1. Zr2TeSe (#38): DFT (r2SCAN) DOS within ~0.4 eV of E_F 0.410 states/eV per atom, ΔE vs. Pmc21 order 7.422 meV atom⁻¹
2. Ni3Pt (#139): optB88-vdW (remark: doubtful: it includes the strain energy of another functional's geometry) E_f -0.06 eV atom⁻¹
3. Ir2Ni2GeSi (P4mm): DFT (PBEsol) elastic stiffness c33 391.3 GPa, elastic stiffness c44 46.08 GPa, VRH Poisson's ratio 0.389, speed of sound (longitudinal, polycrystalline) 4.979 km/s, transverse wave speed c_T in a polycrystalline solid 2.126 km/s, elastic-constant Debye temperature T_D 307.4 K
4. CO2 (carbon dioxide) (#60), pressurized to 3 GPa: vdW-DF3-opt2 (remark: without LO-TO splitting) highest optical phonon frequency at Γ 2416 cm^-1; vs measured: CO2 (alpha-CO2 (cubic), Pa-3): highest zone-centre phonon 2344 cm⁻¹ (film, 65 K, infrared transmission spectroscopy)
5. NbTa2ZrHfC5 (#44), (001)-plane biaxial strain: -3%: PET-OMAD-S (machine-learned potential) volume 11.0 Å³/atom
6. ZnMgSi2O6 (#156): DFT (PBEsol) volume 9.5 Å³/atom
7. TaP (tantalum monophosphide) (#109), +2% strain applied along the [001] axis: DFT (r2SCAN) volume 15.9 Å³/atom
8. Sn2ZrHf2Se10 (#164), (0001)-plane biaxial strain: +1%: HSE06+D3 a 3.812 Å, cell length c 31.55 Å, D_calc 6.169 g/cm^3, average nearest-neighbor distance 2.688 Å, shortest Hf nearest-neighbour distance 2.676 Å, longest Hf bond length in the first coordination shell 2.677 Å
9. InLi2BS4 (#40): hybrid DFT (HSE06) calculated band gap 2.53 eV
10. Ga3TiSn2N2 (P3m1): DFT (PBEsol) E_f -0.22 eV atom⁻¹
11. Rh4TiHf3Ge4 (#6): hybrid DFT (HSE06) calculated band gap 0.00 eV
12. C12H8AgN5S3 (C2): HSE06+D3(BJ) (remark: doubtful) calculated band gap 0.24 eV